DFT results

1. GeSi2 in I-4m2, neutral Si vacancy (next to 4 Ge), 30-atom cell, Si-rich: PBEsol E_form 2.76 eV
2. platinum palladium silicide PtPdSi2 in No. 26, (010) surface, t_film = 11.9 Å: PBE DOS near EF (about ±0.2 eV) 0.490 states/eV per atom
3. tungsten molybdenum silicide WMoSi4, thin (100)-oriented layer, thickness ≈ 8 Å, indexed as {001} in the underlying tetragonal cell, As substituted for the outermost Si: PBE vacuum work function 4.75 eV
4. Cd5S2SeTe2 in Cm, neutral Se-on-Te antisite (site 1 of 2), 30-atom cell, from the pure elements: r2SCAN+D4 (remark: doubtful: it includes the strain energy of another functional's geometry) E_form -0.50 eV
5. Zr2AlN3 in I4/mmm, (001) surface, 13.3 Å film: r2SCAN DOS near EF (about ±0.2 eV) 0.333 states/eV per atom
6. cesium indium telluride CsInTe3 in No. 14, (010) surface, t_film = 6.6 Å: PBEsol computed band gap 1.58 eV
7. Ga2SeS in No. 156, isolated sheet, 3-layer: HSE06@PBE (remark: doubtful) CBM depth below vacuum 3.79 eV
8. PbSi2N4 in No. 9: PBE lattice parameter along the a axis 6.719 Å, b-axis length 10.16 Å, c-axis length 5.906 Å, calculated density 6.255 g/cm3, mean NN distance 1.791 Å, cell angle beta (conventional cell) 122.7 degrees
9. tantalum vanadium carbide Ta2VC3 in No. 164: vdW-DF-C09 computed band gap 0.00 eV
10. AlB2-type ZrB2 (11-20), t_film = 7.9 Å: PET-MAD-S 1.6 (machine-learned potential) surface energy per unit area 3.34 J m-2
11. Mo2Se3Te in No. 8, isolated sheet, 2-layer: PBE+D3(BJ) (remark: doubtful) IP 4.54 eV
12. nickel selenide NiSe, thin (11-20)-oriented layer, thickness ~10 Å, Te replacing the outermost Se atoms: PBEsol DOS near EF (about ±0.2 eV) 0.532 states/eV per atom
13. LaYO2I2 in Imma: HSE03 computed band gap 4.38 eV
14. Ca3P2O8 in R-3m, Si substituting for P, 25% Si: SCAN net spin magnetic moment per cell 1 μB, largest atomic spin magnetic moment 0.241 μB
15. TiHfGeSi3 in No. 5: PBEsol DOS near EF (about ±0.4 eV) 0.338 states/eV per atom
16. WCuAl4 intermetallic in No. 67, (110) surface, t_film = 4.5 Å: PBEsol mean NN distance 2.496 Å, geometric slab thickness excluding atomic radii 2.935 Å, shortest interatomic distance 2.336 Å
17. Ga2NP in No. 156, neutral V(N) center, 36-atom host supercell: LDA DOS near EF (about ±0.4 eV) 0.153 states/eV per atom
18. GaAl2N3 in P3m1, neutral N vacancy (site 3 of 6), 48-atom cell: PBE computed widest DOS gap near the Fermi level EF 1.853 eV, computed E_LUMO − E_HOMO 0.000 eV [measured: GaAl2N3 (alloy, P63mc): band gap 4.87 eV (film, optical transmittance and reflectance)]
19. Ta6CN2 in P312, neutral N vacancy (site 1 of 2), 27-atom cell, from the pure elements: PET-OMAD-S (machine-learned potential) E_form 3.71 eV
20. ScHf5 in P-62m, (10-10) surface, 9.5 Å film: PBE DOS near EF (about ±0.2 eV) 0.890 states/eV per atom
21. LaCu2 intermetallic in No. 191, (11-20) surface, t_film = 8.6 Å: PBE DOS near EF (about ±0.2 eV) 0.799 states/eV per atom
22. scandium aluminum nitride Sc5AlN6 in No. 12, In(Sc) center (site 1 of 3), 1 in every 10 substituted: r2SCAN substitution energy 4.82 eV
23. titanium molybdenum selenide TiMoSe4 in No. 187, neutral V(Mo) center, 24-atom host supercell: GFN1-xTB (tight binding) (remark: doubtful: it relaxed to a cell whose proportions differ from the given one's by over 8%) DOS near EF (about ±0.4 eV) 0.872 states/eV per atom
24. GaAl2PAs2 in P3m1, Si substituting for As (next to 4 Al), 1 in 8: LDA (remark: doubtful) net spin magnetic moment per cell 0.012 μB, largest atomic spin magnetic moment 0.004 μB